DFT results

Task: estimate the GGA-PBE result for CoIr$_2$Si$_6$ (space group P-3m1).
Answer: cell volume per atom 15 Å³ per atom

Task: estimate the GGA-PBE result for V$_{12}$AsP$_6$ (space group P-6).
Answer: maximum site-projected spin moment 0.000 μB

Task: estimate the GGA-PBE result for ScVBC (space group Pmmn).
Answer: enthalpy of formation -0.5 eV per atom

Q: What does GGA-PBE give for B$_4$SbP$_3$ (space group P-43m)?
A: The enthalpy of formation is -0.1 eV per atom.

Q: What does SevenNet-l3i5 (machine-learned potential) give for InGaTe$_2$ (space group P4/mmm)?
A: The enthalpy of formation is -0.2 eV per atom.

Task: estimate the PBE+D3(BJ) result for NbW$_3$S$_8$ (space group P-6m2) ((0001)-plane biaxial strain: +2.4%).
Answer: lattice parameter a 3.264 Å, lattice parameter c 23.93 Å, mass density 6.774 g/cm3, average nearest-neighbor distance ⟨d$_{NN}$⟩ 2.438 Å, minimum first-shell distance around Nb 2.457 Å and distance from Nb to its farthest first-shell neighbor 2.457 Å

Q: What does GGA-PBEsol give for HfZrO$_4$ (space group P-4m2) ((110)-plane biaxial strain: +0.8%)?
A: The strain perpendicular to the (110) plane is -0.329 %.

Q: What does optB88-vdW give for TaPtTe$_4$ (space group P2/m)?
A: The enthalpy of formation is -0.2 eV per atom.

Q: What does PET-MAD-S 1.6 (machine-learned potential) give for BaCdF$_4$ (space group R-3m) (remark: without LO-TO splitting)?
A: The ω$_{max}$(Γ) is 343 cm^-1.

Task: estimate the GGA-PBE result for Sn$_3$N$_4$ (space group P31c) (remark: doubtful: it includes the strain energy of another functional's geometry).
Answer: enthalpy of formation 0.3 eV per atom

Task: estimate the SevenNet-l3i5 (machine-learned potential) result for BaSrZr$_2$O$_6$ (space group Amm2) ([001] axis strained uniaxially by +1%).
Answer: cell volume per atom 15 Å³ per atom

Task: estimate the GFN1-xTB (tight binding) result for InB$_3$P$_4$ (space group P-43m) ([111] axis strained uniaxially by +1.6%).
Answer: total energy per atom referenced to zero strain 1.692 meV/atom and uniaxial tensile stress (negative in compression) 2.186 GPa

Task: estimate the WC result for Na2Mn3NbO8 (space group R-3m) (remark: not the ground state).
Answer: near-Fermi-level density of states (DOS, window half-width ≈ 0.4 eV) 0.485 states/eV per atom, spin polarization around the Fermi energy 73.43 % and maximum site-projected spin moment 3.628 μB

Q: What does DFT-LDA give for Ta$_3$Cr$_3$C$_4$ (space group P3m1)?
A: The net magnetic moment μ is 0.1 μB/atom.

Task: estimate the GGA-PBE result for KCl (remark: without LO-TO splitting).
Answer: ω$_{max}$(Γ) 125 cm^-1
Experimentally, KCl (Fm-3m) has a highest zone-centre phonon of 145.4 cm⁻¹.

Task: estimate the GGA-PBE result for Ni$_3$Fe (space group R-3m).
Answer: lattice parameter a 2.502 Å, lattice parameter c 24.58 Å, mass density 8.668 g/cm3, average nearest-neighbor distance ⟨d$_{NN}$⟩ 2.502 Å and shortest interatomic distance involving Ni 2.502 Å

Task: estimate the rSCAN result for rutile TaO$_2$ (at 3 gigapascals).
Answer: calculated band gap E$_g$ 0.0 eV
Experimentally, TaO2 (P42/mnm) has a band gap of 0.3 eV (film, spectroscopic ellipsometry).

Q: What does MACE-MPA-0 (machine-learned potential) give for LaYSc$_2$O$_6$ (space group I-42m) ((110)-plane biaxial strain: +0.5%)?
A: The cell volume per atom is 13 Å³ per atom.

Task: estimate the PBE+D2 result for SbSBr (space group Pnma) ((001)-plane biaxial strain: +1.5%).
Answer: calculated min. direct gap 1.793 eV
When unstrained SbSBr (Pnma) is measured, the optical gap is 2.2 eV (approximate, light absorption).

Task: estimate the PET-OMat-S+D3(BJ) (machine-learned potential) result for In$_3$GaN$_4$ (space group P-43m) ((110)-plane biaxial strain: +1.2%).
Answer: cell volume per atom 15 Å³ per atom

Task: estimate the PBE+D3(BJ) result for 2H-WSe$_2$ (space group P6$_3$/mmc).
Answer: static relative permittivity 13
As measured, it has a static permittivity of 9 (along c).

Task: estimate the GGA-PBE result for LaYNi$_2$O$_6$ (space group P4/mmm).
Answer: enthalpy of formation -2.1 eV per atom

Q: What does GGA-PBEsol give for cubic ZrO$_2$?
A: The calculated min. direct gap is 3.763 eV.
When ZrO2 (monoclinic, P21/c) is measured, the smallest direct gap is 5.3 eV (electron energy loss spectroscopy).

Task: estimate the GGA-PBE result for TiSnS4 (space group Imma) (+0.75% biaxial strain in the (100) plane).
Answer: distance from S to its farthest first-shell neighbor 2.644 Å and strain perpendicular to the (100) plane -0.276 %